Calculated properties

Formula; Space group; Case; Functional; Remark; Result; lab value
Nb8Cu; I4/mmm; -; DFT-r2SCAN; -; mean atomic volume 17.4 Å³ per atom; -
Sr2SnO4; P42/ncm; +1.2% biaxial strain in the (001) plane; DFT-HSE06; -; calculated direct band gap 4.422 eV; unstrained Sr2SnO4 (Cmce): optical gap = 4.6 eV (roughly, at an unstated temperature, by optical absorption)
In2GaAl2BAs6; P1; P1 site ordering, fraction of unlike pairs = 55%; PET-OMAD-S+D3(BJ) (machine-learned potential); -; E_form -0.11 eV/atom; -
Ru3CoNiAl5; P4mm; -; DFT-HSE06; -; calculated band-gap energy 0.00 eV; -
MgTlO6I; P312; -; WC; -; mean atomic volume 12.4 Å³ per atom; -
YScAl4N6; Pm; -; DFT-PBEsol; -; "unit-cell parameter a 5.260 angstrom; b-axis lattice constant 3.046 angstrom; c-axis length 7.445 angstrom; density ρ 4.535 g/cc; average nearest-neighbor distance 2.091 angstrom; lattice parameter β (conventional cell) 90.16 degrees"; -
NaLiHgTe2; I-4m2; -; AM05; without LO-TO splitting; top zone-centre optical mode 291 1/cm; -
TiNbNi2Zn2; P-3m1; -; DFT-r2SCAN; -; E_form -0.28 eV/atom; -
InAlPSb; P2_1/m; -; DFT-r2SCAN; -; electronic density of states near the Fermi level (within about 0.2 eV) 0.280 states/eV per atom; -
Mo2V2FeCoGa2; P-4m2; lattice fixed to that of Mo2Mn2FeCoGa2; BEEF-vdW; -; net magnetization 0.36 Bohr magnetons per atom; -
ReWCr10; P-1; +3% biaxial strain in the (001) plane, other dimensions held; DFT-r2SCAN; -; "electronic density of states near the Fermi level (within about 0.4 eV) 0.808 states/eV per atom; ⟨σ_∥⟩ (tension positive) 17.43 GPa"; -
Ru2Ge3; C2/c; -; DFT-PBEsol; doubtful: it relaxed to a cell whose proportions differ from the given one's by over 8%; E_form -0.24 eV/atom; -
MgLa2CoO6; R-3; -; DFT-PBEsol; -; "electronic density of states near the Fermi level (within about 0.2 eV) 0.554 states/eV per atom; spin polarization near the Fermi level -99.92 %; largest single-site spin moment (m_max) 0.732 μB"; -
Cd4Zn2Se5Te; P3m1; -; Stillinger-Weber (force field); -; lowest ω_opt(Γ) (< 0 if imaginary) 30.87 1/cm; -
HfTe3; Cmcm; -; r2SCAN+D3(BJ); -; "density ρ 7.939 g/cc; average nearest-neighbor distance 2.878 angstrom; unit-cell parameter a 5.914 angstrom; b-axis lattice constant 20.30 angstrom; c-axis length 3.911 angstrom; mean first-shell distance ⟨R⟩ for the Te site 2.978 angstrom"; -
BiOF; R-3m; -; PET-OMat-S+D3(BJ) (machine-learned potential); -; mean atomic volume 15.4 Å³ per atom; BiOF (P4/nmm): volume = 14.57 Å³/atom (diffraction)